Calculated properties

compound  space group  functional  remark  result  observed
hexagonal barium diiodide  -  r2SCAN, of the electrons alone, at long wavelengths  -  optical anisotropy Δn 0.031; real part of the refractive index 2.035  -
Y3As2Te  P-3m1, trigonal  r2SCAN+rVV10  -  formation enthalpy -1.8 eV/atom  -
Ba3CaOCl6  P6_3mc, hexagonal  r²SCAN  -  electronic contribution to the dielectric constant 3.01  -
BaTi4S8  R-3m, rhombohedral  r²SCAN  -  computed VBM–CBM gap 0.0 eV  -
YInTe  P4/nmm, tetragonal  r2SCAN+rVV10  -  net magnetization 0.0 μB/atom  -
NaBF4 (sodium borofluoride)  Pmn2_1, orthorhombic  r²SCAN  -  static k value 5  -
MgAs2O4  P4_2/mbc, tetragonal  r²SCAN  -  atomic volume 14 Å³ per atom  -
CsBr4Cl  Pnma  HSE06  -  computed minimum vertical gap between the valence and conduction bands 3.16 eV  -
KHg2ScTe4  C2/m, monoclinic  r²SCAN  -  crystallographic density D_x 5.99 g/cm^3; energy above the lowest-energy combination of other phases 87 meV atom⁻¹; cohesion energy 2.62 eV/atom  -
PbSnS2  Pmc21  r²SCAN  -  static k value 29  -
Li2MgGa3  I41/amd  r2SCAN, from the optical spectrum  -  conduction-electron plasma energy 5.78 eV  -
Ge3TeI2Br2  P-3m1, trigonal  r2SCAN+rVV10  -  crystallographic density D_x 5.11 g/cm^3; energy above the lowest-energy combination of other phases 39 meV atom⁻¹; cohesion energy 2.87 eV/atom  -
LiLaSb2  I4/mmm, tetragonal  GGA-PBEsol  -  electrical resistivity due to phonon scattering at 300 K along the least resistive direction 25.64 μΩ·cm; resistivity anisotropy ρ_max/ρ_min 11.99; Ziman resistivity ρ_e-ph at T = 77 K 7.43 μΩ·cm; relative temperature coefficient of the electron-phonon resistivity, d(ln ρ)/dT, at 300 K 0.348 % per K; Drude relaxation time at 300 K 11.0 fs; DFT-PBEsol intraband plasma frequency 3.47 eV  -
LiMg2Pt  Fm-3m  linear response in PBEsol  -  electron-phonon coupling constant 0.27  -
Ir3Pt4Cu2  I4/mmm, tetragonal  r2SCAN+rVV10  -  net magnetization 0.0 μB/atom  -
CaLaBe2Si2  P-3m1, trigonal  r²SCAN  the magnetic order is undecided  net magnetization 0.0 μB/atom  -
NaAg2Pr3Br12  P3, trigonal  r2SCAN+rVV10  -  atomic volume 27 Å³ per atom  -
Cs2SrH2F2  I4/mmm, tetragonal  r2SCAN+rVV10  -  frequency of the highest optical mode at q = 0 neglecting LO–TO splitting 941 cm^-1; frequency of the most intense IR-active mode 337 cm^-1; fraction of the total IR intensity in the strongest line 51 %; IR intensity of the strongest mode 3487 km/mol per formula unit; volume-normalized sum of all IR mode intensities 39.65 km/mol per Å³  -
LaSI (lanthanum sulfoiodide)  P2_1/c, monoclinic  r²SCAN  -  crystallographic density D_x 5.07 g/cm^3; energy above the lowest-energy combination of other phases 20 meV atom⁻¹; cohesion energy 4.92 eV/atom  LaSI (orthorhombic, Pbca): density = 5.18 g/cm³ (X-ray density)
LiMgPt2Sb2  I-42d, tetragonal  r²SCAN  -  solar-weighted absorptance of a planar surface 28 %; localised surface plasmon Q factor (−ε_1/ε_2) for 633 nm light 2.85; reflectivity at 633 nm 82 %; visible light transmission (VLT) at 10 nm film thickness 72 %  -
Cs2LiCeCl6  Fm-3m  r2SCAN+rVV10  the magnetic order is undecided  maximum atomic magnetic moment μ_max 0.98 μB; spontaneous magnetization 0.04 T; magnetic energy difference ΔE = E_other − E_FM (lowest-energy other order) 0.0 meV per magnetic atom  -
Pb2PoTe  R-3m, rhombohedral  r2SCAN+rVV10  without LO-TO splitting  highest phonon wavenumber at q = 0 (without LO–TO splitting) 96 cm^-1  -
ZrHSe  P-6m2, hexagonal  r2SCAN+rVV10  -  energy width ΔE of the transparent range above the lowest plasmon resonance 0.00 eV; bandwidth of hyperbolic dispersion 0.00 eV; chroma √(a*² + b*²) 15; lightness index L* 69; redness (a*) 7; b* component in CIE L*a*b* color space 13  -
SrGa2H2  P-3m1, trigonal  r2SCAN+rVV10  -  formation enthalpy -0.5 eV/atom  -
TiFe6Si  P4/mmm, tetragonal  r²SCAN  -  maximum atomic magnetic moment μ_max 2.76 μB; spontaneous magnetization 1.57 T; abs(P(E_F)) 47 %; magnetic energy difference ΔE = E_other − E_FM (lowest-energy other order) 135.4 meV per magnetic atom  -
MgHfN2  I4_1/amd, tetragonal  r²SCAN  -  G-modulus 157.9 GPa; Young modulus 377 GPa  -
LiMg2InTe3  P3m1  r2SCAN+rVV10  -  atomic volume 31 Å³ per atom  -
BiSnTe  P3m1, trigonal  r2SCAN+rVV10  -  crystallographic density D_x 7.54 g/cm^3; energy above the lowest-energy combination of other phases 16 meV atom⁻¹; cohesion energy 3.01 eV/atom  -
SnF3  R-3, rhombohedral  r2SCAN+rVV10  -  net magnetization 0.0 μB/atom  -
Na3Pb2Cl7  Cm, monoclinic  r2SCAN+rVV10  -  atomic volume 25 Å³ per atom  -
LaMg2I7  P2_1/m, monoclinic  a calculation of effective masses (r2SCAN on HSE06+D3's structure, without spin-orbit coupling)  -  direction-averaged hole mass 2.17 m₀; electron density-of-states effective mass 1.78 m₀; m*_e along the lightest axis 0.83 m₀; splitting between the lowest and next conduction bands at the conduction band minimum 0.05 eV; m*_DOS,h 4.14 m₀; smallest principal effective mass of holes 1.00 m₀  -
BaC4O4 (barium squarate)  C2/m, monoclinic  r2SCAN+rVV10  -  atomic volume 14 Å³ per atom  BaC4O4 (I4/mcm): volume = 13.94 Å³/atom (diffraction)